Simulation summary

According to LDA, ordered Cd0.2Hg0.8S0.6Te0.4 (space group R3m) has a V/N of 28.1 A^3/atom. At the PET-OMAD-S (machine-learned potential) level, GaAl2As2Sb (space group Imm2) (+1.2% biaxial strain in the (010) plane) shows a V/N of 25.1 A^3/atom. According to r2SCAN+rVV10, intermetallic MoNi (space group P4/mmm) has a V/N of 12.8 A^3/atom. According to r2SCAN, copper silver vanadium telluride (Cu2AgVTe4) (space group P-42m) has a V/N of 27.9 A^3/atom. According to r2SCAN+D3(BJ), AsSe5F (space group P1) has a V/N of 26.0 A^3/atom. According to Stillinger-Weber (force field), HgZn4Te4S (space group I-4) has a V/N of 27.5 A^3/atom. At the HSE06 level, intermetallic Nb2Pt (space group I4/mcm) shows a V/N of 17.5 A^3/atom. According to optB88-vdW+U, LiZnPO4 (space group I-4) (+0.5% uniaxial strain along [100]) has a V/N of 11.6 A^3/atom. In experiments on unstrained LiZnPO4 (Cc), the volume is 11.97 Å³/atom (diffraction).